Computed values

1. Sr2CuO2I2 (I4/mmm): PBE+D3(BJ) volume 22.6 A^3/atom
2. GaVC2 (P3m1): GGA-PBEsol volume 11.8 A^3/atom
3. Li3As (P63/mmc): AM05 volume 16.0 A^3/atom; vs observed: volume = 16.27 Å³/atom (diffraction)
4. Ni3Ga (Pm-3m): MACE-MPA-0 (machine-learned potential) volume 11.5 A^3/atom
5. spinel Y2CdSe4 (Fd-3m): GGA-PBEsol volume 27.9 A^3/atom
6. SnGeO$_{4}$ (Pmn2$_{1}$): SevenNet-0 (machine-learned potential) volume 11.1 A^3/atom
7. NiPtMn$_{2}$ (I4/mmm): GGA-PBE (remark: not the ground state) volume 13.9 A^3/atom
8. 4H-SiC: r²SCAN volume 10.3 A^3/atom; vs observed: SiC (R3m): volume = 10.36 Å³/atom (diffraction)
9. BaTiO$_{3}$ (Amm2): r2SCAN+rVV10 volume 12.8 A^3/atom; vs observed: volume = 12.87 Å³/atom (diffraction)
10. Ti$_{2}$N$_{2}$O (Cmc2$_{1}$): GGA-PBEsol volume 16.2 A^3/atom
11. HfTiO4 (P-421m): GGA-PBEsol volume 11.4 A^3/atom
12. RuFe$_{2}$Ni$_{3}$ (P4/mmm): PET-OMat-S (machine-learned potential) volume 11.7 A^3/atom
13. SrHfRu$_{2}$Ge$_{2}$ (Pmn2$_{1}$): PET-OMat-S (machine-learned potential) volume 19.5 A^3/atom
14. RuNi (P4/mmm): SevenNet-0 (machine-learned potential) volume 12.5 A^3/atom
15. Sn$_{4}$SiGe$_{3}$O$_{16}$ (Imm2): GGA-PBE volume 11.0 A^3/atom
16. corundum V2O3 (R-3c): SevenNet-l3i5 (machine-learned potential) (remark: doubtful: it relaxed to a cell whose proportions differ from the given one's by over 8%) volume 10.7 A^3/atom; vs observed: volume = 9.91 Å³/atom (diffraction)
17. TaGe2 (P6222): SevenNet-l3i5 (machine-learned potential) volume 16.4 A^3/atom; vs observed: volume = 15.79 Å³/atom (diffraction)
18. GaB$_{3}$As$_{4}$ (P$\bar{4}$3m): LDA volume 15.4 A^3/atom
19. WCrO$_{6}$ (Pmma): PET-MAD-S 1.6 (machine-learned potential) (remark: doubtful: it relaxed to a cell whose proportions differ from the given one's by over 8%) volume 14.5 A^3/atom
20. Ga$_{4}$AsP$_{3}$ (P$\bar{4}$3m): PBE+D3 volume 21.5 A^3/atom
21. SnO$_{2}$ (P3$_{1}$21): GGA-PBE volume 18.3 A^3/atom; vs observed: SnO2 (P42/mnm): volume = 11.91 Å³/atom (diffraction)
22. fcc Pd: r²SCAN volume 15.0 A^3/atom; vs observed: volume = 14.75 Å³/atom (diffraction)
23. MoReS$_{3}$Se (Pm): r2SCAN+D3(BJ) volume 18.3 A^3/atom
24. AgGaSeS (I212121): MACE-MPA-0 (machine-learned potential) volume 23.9 A^3/atom
25. Y3ScCu4 (Im-3m): PET-MAD-S 1.6 (machine-learned potential) volume 19.9 A^3/atom
26. HfTiN$_{2}$ (P4/mmm): rev-vdW-DF2 volume 10.6 A^3/atom
27. FeSi-type RuSi (P213): GGA-PBEsol volume 12.9 A^3/atom
28. β-Ga2O3 (C2/m): GGA-PBEsol volume 10.6 A^3/atom; vs observed: volume = 10.44 Å³/atom (273 K, diffraction)
29. Hf$_{3}$S$_{5}$Se (Cm): PET-OMat-S+D3(BJ) (machine-learned potential) volume 22.1 A^3/atom
30. WVO$_{4}$ (Cmmm): PET-OMAD-S (machine-learned potential) volume 10.3 A^3/atom
31. Hf$_{2}$V$_{2}$TiN$_{5}$ (Immm): GGA-PBEsol volume 10.0 A^3/atom
32. ZrOS (P2$_{1}$3): MACE-MPA-0 (machine-learned potential) volume 15.6 A^3/atom; vs observed: volume = 15.40 Å³/atom (diffraction)